formula; symmetry; method; remark; ΔHf [eV atom⁻¹]; experiment
Ag2HfSeO6; Fm-3m; DFT (r2SCAN); doubtful: two programs disagree under PBEsol; -1.36; -
MgHfZnCd; No. 139; DFT (r2SCAN); -; -0.11; -
Zr4NbC3N2; No. 166; PET-OMAD-S (machine-learned potential); -; -1.35; -
Tl2PBi; No. 122; DFT (r2SCAN); -; 0.19; -
Sr2ZnN2O8; No. 12; optPBE-vdW; doubtful: it includes the strain energy of another functional's geometry; -1.35; -
Cu2NiSn; No. 160; hybrid DFT (HSE06); -; -0.05; Cu2NiSn (alloy, Fm-3m): formation enthalpy -56.39 kJ/mol (298 K, tin solution drop calorimetry)
Hf3CrN4; R-3m; WC; doubtful: it includes the strain energy of another functional's geometry; -1.79; -
LaLuSb2; P4/mmm; PET-OMat-S (machine-learned potential); -; -1.08; -